First-principles data

Ti$_{2}$GeSiO$_{8}$ in #12 by SevenNet-0 (machine-learned potential) => volume 9.8 Å³ per atom
CdSnO$_{2}$ in #99 by LDA => volume 16.2 Å³ per atom
W5Mo2N7 in P-6m2, -1% uniaxial strain along [0001] by r²SCAN => volume 10.2 Å³ per atom
cubic PbZrO$_{3}$ in #221 by GGA-PBEsol => volume 14.2 Å³ per atom [experiment: PbZrO3 (Pbam): volume 14.27 Å³/atom (100 K, diffraction)]
SnGe$_{2}$C$_{3}$ in #44 by GGA-PBEsol => volume 13.1 Å³ per atom
NiPtCu in #156 by PET-OMat-S (machine-learned potential) => volume 13.0 Å³ per atom
NiAl in R-3m, +1.6% biaxial strain in the (0001) plane by r²SCAN => volume 12.5 Å³ per atom [experiment: unstrained NiAl (Pm-3m): volume 11.96 Å³/atom (diffraction)]
Ir$_{2}$Cu in #140, biaxially strained by +1% in the (001) plane by GGA-PBEsol => volume 13.6 Å³ per atom
PbSb2O6 in P-31m, at 4.5 GPa by r²SCAN => volume 14.1 Å³ per atom [experiment: PbSb2O6 (P-31m) at ambient pressure: volume 14.54 Å³/atom (diffraction)]
Cs$_{3}$InI$_{3}$Br$_{3}$ in #160, at 1 gigapascals by GGA-PBE => volume 47.6 Å³ per atom
NiPtF$_{6}$ in #148 by PET-OMat-S (machine-learned potential) => volume 12.8 Å³ per atom [experiment: volume 12.00 Å³/atom (diffraction)]
Mo$_{2}$Co in #225 by MACE-MPA-0 (machine-learned potential) (remark: not the ground state) => volume 15.5 Å³ per atom
YInN$_{2}$ in #166 by r²SCAN => volume 13.6 Å³ per atom
Pd$_{2}$Si in #189, at 7.5 gigapascals by rev-vdW-DF2 => volume 13.8 Å³ per atom [experiment: Pd2Si (P-62m) at ambient pressure: volume 13.94 Å³/atom (diffraction)]
HgZn$_{5}$S$_{3}$Se$_{3}$ in #156 by GGA-PBE => volume 22.9 Å³ per atom
In$_{5}$Al$_{3}$N$_{4}$P$_{4}$ in #156 by GGA-PBE => volume 18.8 Å³ per atom